Within r²SCAN+D4, K2Zn(CN)4 (potassium tetracyanozincate) (space group Fd-3m, No. 227) is found to have an elastic stiffness constant C33 of 28.0 GPa, an elastic stiffness constant C44 of 3.3 GPa and an elastic stiffness constant C66 of 3.3 GPa.

When Ca3Cr2Si3O12 (Ia-3d) is measured, the volume is 10.79 Å³/atom (diffraction). Ca3Cr2Si3O12 (space group Ia-3d) was studied in SCAN, where its atomic volume equals 11 Å³/atom.

As measured, RbMnF3 (Pm-3m) has a static permittivity of 8 (298 K, approximate, 100 Hz to 10 MHz, bridge method). Within r²SCAN+U, with HSE06's ε∞, perovskite rubidium manganese fluoride (space group Pm-3m, No. 221) is found to have a total (electronic + ionic) dielectric constant of 8.

Experiment gives ZnAs2 (P21/c) a volume of 23.29 Å³/atom (diffraction). monoclinic zinc diarsenide was studied in rVV10, where its atomic volume equals 25 Å³/atom.

Measurements on CaMg(CO3)2 (R-3) find a C33 of 113 GPa (dolomite, 298 K) and a C44 of 39.8 GPa (dolomite). Within revTPSS, dolomite calcium magnesium carbonate (space group R-3, No. 148) is found to have an elastic stiffness constant C33 of 106 GPa, an elastic stiffness constant C44 of 39.8 GPa and an elastic stiffness constant C66 of 65.6 GPa.

As measured, Ba2TbNbO6 (I4/m) has a = 5.984, c = 8.482 Å (diffraction). Ba2TbNbO6 (space group I4/m) was studied in PBE+D3, where its cell length a equals 5.965 Å and its c-axis lattice parameter equals 8.534 Å.

As measured, YH2 (Fm-3m) has a volume of 11.71 Å³/atom (diffraction). fluorite-type yttrium dihydride was studied in RPBE, where its atomic volume equals 12 Å³/atom.

Experiment gives EuCdGeSe4 (Ama2) a band gap of 2.25 eV (orthorhombic). EuCdGeSe4 (space group Ama2) was studied in PBE+D3, where its calculated smallest direct band-gap energy Eg,dir equals 0.14 eV.

Experimentally, YAu (Pm-3m) has a volume of 22.54 Å³/atom (diffraction). B2 YAu (space group Pm-3m) was studied in r²SCAN, where its atomic volume equals 23 Å³/atom.

In the lab, MnGa4 (Im-3m) shows an ordered moment of 0.8 μB (cubic PtHg4 type, for Mn, 1.5 K, neutron powder diffraction). MnGa4 (space group Im-3m) was studied in r²SCAN+D4, where its spin contribution to the Mn magnetic moment equals 1.84 μ_B.

Ni12Yb2P7 (space group P-6, No. 174) was studied in GGA-PBE, where its longitudinal acoustic velocity (vL) equals 5.55 km/s, its transverse speed of sound equals 2.80 km/s and its TD equals 403 K.

Within GGA-PBEsol, GaMnNi2 (space group Fm-3m, No. 225) is found to have an atomic volume of 12 Å³/atom.